Task: estimate the DFT (PBE) result for CsKTeCl₆ (F4̄3m) (uniaxially strained by +1% along [110]).
Answer: atomic volume 33 A^3/atom

Q: What does MACE-MPA-0 (machine-learned potential) give for PtFe₃ (P4/mmm)?
A: The atomic volume is 13 A^3/atom.
Experimentally, PtFe3 (Pm-3m) has a volume of 14.49 Å³/atom (diffraction).

Task: estimate the DFT (LDA) result for Na₂PdC₂ (P3̄m1).
Answer: atomic volume 17 A^3/atom

Q: What does DFT (PBEsol) give for Ge6SiO8 (P63mc)?
A: The atomic volume is 16 A^3/atom.

Task: estimate the DFT (PBEsol) result for ordered In₀.₄Ga₀.₄Al₀.₂Sb (F222) (remark: doubtful: it relaxed to a cell whose proportions differ from the given one's by over 8%).
Answer: atomic volume 31 A^3/atom

Task: estimate the MACE-MPA-0 (machine-learned potential) result for CSi₉ (R3m).
Answer: atomic volume 19 A^3/atom

Q: What does DFT (PBEsol) give for Ga₂ScAlO₆ (P1)?
A: The atomic volume is 11 A^3/atom.

Q: What does DFT (PBEsol) give for Ni₆AuHg (P6̄m2) (under biaxial strain of +0.75% in the (112̄0) plane)?
A: The atomic volume is 12 A^3/atom.

Q: What does DFT (PBE) give for ordered In₀.₅Ga₀.₅Se₀.₅Te₀.₅ (Ima2) (under biaxial strain of -0.75% in the (001) plane)?
A: The atomic volume is 29 A^3/atom.

Q: What does EAM (force field) give for Fe₂Co₃Ni₃ (P4̄m2)?
A: The atomic volume is 11 A^3/atom.

Q: What does DFT (PBEsol) give for MnFeAlAs (P2₁) (uniaxially strained by +1% along [100])?
A: The atomic volume is 13 A^3/atom.

Task: estimate the PET-OMAD-S (machine-learned potential) result for ordered Sn₁.₅Ge₀.₅SiN₄ (Pm) (under biaxial strain of -2.25% in the (001) plane).
Answer: atomic volume 13 A^3/atom

Task: estimate the rev-vdW-DF2 result for ordered W₀.₅Mo₀.₅Te₂ (P6̄m2) (at p = 2 GPa).
Answer: atomic volume 25 A^3/atom

Q: What does DFT (PBEsol) give for Li2MnN2 (P-3m1)?
A: The atomic volume is 8 A^3/atom.

Q: What does PBEsol+D3(BJ) give for ordered Mg₀.₅Cd₀.₅S₀.₇₅Se₀.₂₅ (Cmmm) (under biaxial strain of +2% in the (010) plane)?
A: The atomic volume is 19 A^3/atom.

Q: What does PET-OMAD-S (machine-learned potential) give for MoPt (P4/mmm)?
A: The atomic volume is 15 A^3/atom.